Calculated properties

As measured, TiPtSn (F-43m) has a volume of 19.48 Å³/atom (diffraction). half-Heusler TiPtSn in F-43m, no. 216 was studied in PET-OMAD-S (machine-learned potential), where its volume per atom equals 19.4 Å^3/atom.
Within PET-OMAD-S (machine-learned potential), YIn₂Te₂S₂ in Cm, no. 8 is found to have a volume per atom of 27.4 Å^3/atom.